Simulation summary

WC gives Sc (Fm-3m) a B_0 of 54 GPa. In experiments on Sc (hexagonal, P63/mmc), the bulk modulus is 56.6 GPa.
DFT-PBE predicts that PtPdNi2Si4 (Pm) (+2.25% uniaxial strain along [010]) has an electronic DOS in a window of about ±0.2 eV centered on the Fermi energy of 0.232 states/eV per atom.
DFT-PBE predicts that trigonal ScCr4Mn (#164) has an enthalpy of formation of 0.19 eV atom⁻¹.
DFT-PBE predicts that a two-dimensional crystal of PbSn3O4 (remark: doubtful) has an ionization energy of 5.22 eV.
DFT-PBE predicts that KBBF (KBe2BO3F2) has a cell parameter a of 4.459 Å, a unit cell dimension c of 19.49 Å, a ρ of 2.285 g/cc, a nearest-neighbor distance averaged over all atoms of 1.612 Å, a shortest bond length from Be to its first coordination sphere of 1.545 Å and a distance from Be to its farthest first-shell neighbor of 1.647 Å. In experiments on it, a = 4.427, c = 18.744 Å and the density is 2.4 g/cm³ (single crystal).
DFT-PBEsol gives rhombohedral Ti2CN (#166) (remark: doubtful: it includes the strain energy of another functional's geometry) an energy relative to the ordered P-3m1 structure of -19.33 meV per atom.
DFT-PBE predicts that monoclinic ZnSnO3 (#13) (-3% biaxial strain in the (001) plane) has a distance from Zn to its farthest first-shell neighbor of 2.347 Å and a perpendicular strain ε_⊥ along the (001) normal of 1.992 %.
DFT (r2SCAN) predicts that a two-dimensional crystal of Mn2AsPS6 (remark: doubtful) has an electron affinity χ of 5.49 eV.
DFT-PBE predicts that rock salt NbC (#225) has a B_0 of 302 GPa. Experiment gives NbC (Fm-3m) a bulk modulus of 281 GPa (powder, synchrotron X-ray diffraction in a diamond anvil cell to 38 GPa).
DFT (r2SCAN) predicts that a sheet of ReSeTe (remark: doubtful) has a work function of 3.59 eV.
DFT-PBE gives orthorhombic RhCo2Ni (#25) a cell parameter a of 2.596 Å, a b of 4.120 Å, a unit cell dimension c of 4.439 Å, a ρ of 9.774 g/cc and a nearest-neighbor distance averaged over all atoms of 2.528 Å.
PET-OMat-S (machine-learned potential) gives tetragonal NiCdZn2 (#123) a lowest Γ-point phonon frequency excluding acoustic modes (imaginary reported as negative) of 58.75 1/cm.